DFT results

ferroelectric NaNO2(110) surface, slab thickness = 6.1 Å | r2SCAN meta-GGA | calculated band gap: 3.11 eV [measured: bulk NaNO2 (Imm2): optical gap 3.14 eV (293.15 K, optical absorption edge)]
trigonal ordered In0.5Ga0.5N [P3m1] | HSE06@PBE | calculated band gap: 1.38 eV [measured: In0.5Ga0.5N (alloy, wurtzite, P63mc): band gap 1.75 eV (film, 295 K, optical absorption)]
In3GaO6 [R3] | HSE06 hybrid DFT | calculated band gap: 2.99 eV
rhombohedral ordered ZnSe0.5Te0.5(11-20) surface [R3m], slab thickness = 4.1 Å | DFT-LDA | calculated band gap: 2.65 eV [measured: bulk ZnSe0.5Te0.5 (alloy, F-43m): band gap 2.12 eV]
SiO2 [Pna21], (010) surface, 7.1 Å film | DFT (PBE) | calculated band gap: 3.55 eV [measured: bulk SiO2 (amorphous, fused silica): band gap 9.0 eV (298 K)]
tetragonal intermetallic Fe2CoMn(110) surface [P4/mmm], slab thickness = 7.8 Å | DFT (PBE) | calculated band gap: 0.00 eV
TiPdSi2 [Pmc21] | revPBE | calculated band gap: 0.00 eV
tetragonal silver indium aluminum selenide (Ag2InAlSe4) [I-4], (100) facet, slab thickness = 9.0 Å | HSE06@PBE | calculated band gap: 1.48 eV
Sb4SeTe5 [C2/m], (010) surface, 6.3 Å film | PBE+D3(BJ) | calculated band gap: 0.00 eV
tetragonal Cu2GeSe4 [I-42m] | DFT (PBE) | calculated band gap: 0.00 eV
intermetallic Sc2Al, (11-20)-oriented film, thickness: approx. 7 Å | DFT-LDA | calculated band gap: 0.00 eV
tetragonal Bi2O2Se [I4/mmm] | optB88-vdW | calculated band gap: 0.51 eV
La2Mg7Cd [C222] | DFT (PBEsol) | calculated band gap: 0.00 eV
orthorhombic Al3As2Sb [Imm2] | HSE06@PBE | calculated band gap: 1.65 eV
tetragonal ordered Cd0.5Mg0.5Te [P-4m2] | HSE06 hybrid DFT | calculated band gap: 2.36 eV
trigonal magnesium cadmium oxide (MgCd2O3) [P3m1] | HSE06@PBE | calculated band gap: 1.58 eV
orthorhombic Sb2Te3 [Pnma], two-dimensional crystal, layer count 1 | PBE+D3(BJ) (remark: doubtful) | calculated band gap: 0.78 eV [measured: bulk Sb2Te3 (R-3m): band gap 0.28 eV]
monoclinic RbSO2F(001) surface [P2_1/m], slab thickness = 20.4 Å | PBE+D3(BJ) | calculated band gap: 4.07 eV
hexagonal yttrium scandium boride (Y3ScB8) [P6/mmm] | r2SCAN meta-GGA | calculated band gap: 0.00 eV
tetragonal hafnium tantalum carbide (HfTaC2) [P-4m2] | DFT-LDA | calculated band gap: 0.00 eV
monoclinic WMo3Te4SSe3 [Pm] | DFT-LDA | calculated band gap: 0.78 eV
LiNb2O5 [Pmmn], (010) surface, 12.1 Å film | DFT (PBEsol) | calculated band gap: 0.00 eV
HfNbB4 [Immm] | RPBE | calculated band gap: 0.00 eV
rhombohedral silver chromium sulfide (AgCrS2) [R3m] | DFT (PBEsol) (remark: doubtful) | calculated band gap: 0.49 eV